First-principles data

In the lab, CsI3 (Pnma) shows a volume of 47.45 Å³/atom (diffraction). Within r2SCAN+rVV10, cesium triiodide (CsI₃) (space group R3̄m) is found to have a cell volume per atom of 45.5 Å^3/atom.
CoBiRa₂O₆ (space group Cm) was studied in r2SCAN+U, where its cell volume per atom equals 15.7 Å^3/atom.
ZnK₂O₂ (space group Ibam) was studied in HSE06, where its cell volume per atom equals 16.9 Å^3/atom.
Bi₂MnSc (space group P6̄m2) was studied in r2SCAN, where its cell volume per atom equals 25.9 Å^3/atom.
Within PBE, BeCuS₂ (space group I4̄2d) is found to have a cell volume per atom of 16.1 Å^3/atom.
W₅SiB₂ (space group I4/mcm) was studied in PBE, where its cell volume per atom equals 12.8 Å^3/atom.
Within r2SCAN, PbHf₂B (space group P6₃/mmc) is found to have a cell volume per atom of 19.2 Å^3/atom.
Within PBE, Sn₂Ni₂Y (space group P2₁/m) is found to have a cell volume per atom of 19.6 Å^3/atom.